Calculations on ordered CaZn₀.₅Hg₀.₅As in Cm, #8 with N12 yield a mean atomic volume of 23.4 Å^3/atom. Experimentally, unstrained BiCuOS0.5Se0.5 (alloy, P4/nmm) has a band gap of 0.89 eV (infrared diffuse reflectance). Calculations on Cu₂Bi₂O₂SSe in P4mm, #99 (-1.2% uniaxial strain along [001]) with mTASK yield a theoretical energy band gap of 1.14 eV. With r2SCAN+rVV10, we obtain for In₂Ga₃NAs₄ in R3m, #160 (+1% biaxial strain in the (0001) plane) a mean atomic volume of 22.4 Å^3/atom. Calculations on Cd2Hg4SeS5 in Cm with r2SCAN+D4 yield a harmonic average of the effective mass of holes over crystal directions of 0.141 m0 and a formation energy referenced to the Cmc21 phases of CdHg₂S₃ and CdHg₂Se₃ of 3.977 meV atom⁻¹. Calculations on BaSr₅Ga₆ in Cm, #8 with PBEsol yield a mean atomic volume of 33.6 Å^3/atom. With PBEsol, we obtain for AgInGeS4 in I-4 a formation energy per atom of -0.41 eV atom⁻¹. Calculations on Cu2InGaTe4 in I-42m (+0.5% biaxial strain in the (001) plane) with r²SCAN yield a mean atomic volume of 28.9 Å^3/atom. Experimentally, Au3In (Pmmn) has a = 4.746, b = 5.864, c = 5.168 Å (diffraction, on the paper's own axes). With r²SCAN, we obtain for epsilon-Au₃In (at 6 GPa) (remark: doubtful: the k-mesh, or the interpolation on it, may be too coarse) an a-axis length of 4.661 Å, a unit cell dimension b of 5.909 Å, a lattice parameter c of 5.125 Å, an average nearest-neighbor distance of 2.882 Å, a minimum first-shell distance around Au of 2.880 Å and a distance from Au to its farthest first-shell neighbor of 2.980 Å. Calculations on ordered LiAl₀.₅Ga₀.₅I₄ in C2, #5 (+1.5% uniaxial strain along [001]) with PBEsol yield a mean atomic volume of 39.3 Å^3/atom. Calculations on GaPV₂O₈ in C2/m, #12 (on the lattice of AlGaV2O8) with PBEsol yield a theoretical energy band gap of 0.00 eV. With LMBJ, we obtain for TlNaAg2Se2 in P-3m1 (remark: doubtful) a harmonic average of the effective mass of holes over crystal directions of 0.252 m0. With TASK, we obtain for ordered Cd₀.₆Hg₀.₄Se₀.₂Te₀.₈ in R3m, #160 a conduction-band effective mass of 0.06 m0. Calculations on orthorhombic CuGeO₃ (-1.5% uniaxial strain along [010], other dimensions held) with TPSSh (remark: not the ground state) yield a net spin moment of 0.20 μB per atom. Calculations on TiNbMoCu₅ in P4/mmm, #123 with PET-OMat-S (machine-learned potential) (remark: without LO-TO splitting) yield a maximum zone-center phonon frequency (no LO-TO splitting) of 250 1/cm. With CAM-B3LYP, we obtain for VRhGe in F4̄3m, #216 (on the lattice of VCoGe) a theoretical energy band gap of 3.87 eV. Calculations on ZrPd₂Au in I4/mmm, #139 (at 10 GPa) with HISS+SOC yield a theoretical energy band gap of 0.00 eV. With PBEsol, we obtain for K₄ZnNiSe₄ in C2/m, #12 a mean atomic volume of 26.2 Å^3/atom. With mBEEF, we obtain for ordered Ti₂Mo₀.₅W₀.₅C₂ in Pm, #6 (-0.75% biaxial strain in the (001) plane) a N(E) within ~0.2 eV of EF of 0.267 states/eV per atom. Calculations on Mg₃Cu₂Tl in P4/mmm, #123 with HSE06 yield a theoretical energy band gap of 0.00 eV. Calculations on Ac₂SeSBr₂ in P4̄m2, #115 (+1% biaxial strain in the (001) plane) with HSE06 yield a theoretical energy band gap of 3.86 eV. With PBEsol, we obtain for TiV₂Cr in P4/mmm, #123 a mean atomic volume of 13.3 Å^3/atom. Calculations on KrCl₂ in P4₂/mnm, #136 with r2SCAN+rVV10 (remark: doubtful) yield a harmonic average of the effective mass of holes over crystal directions of 7.744 m0. With DD-RSH-CAM, we obtain for CdI2-type SiS₂ a theoretical energy band gap of 2.42 eV. In experiments on InP (zinc blende (B3), F-43m), the highest zone-centre phonon is 306.9 cm⁻¹ (confocal micro-Raman). With r²SCAN, we obtain for wurtzite InP (remark: without LO-TO splitting) a maximum zone-center phonon frequency (no LO-TO splitting) of 332 1/cm.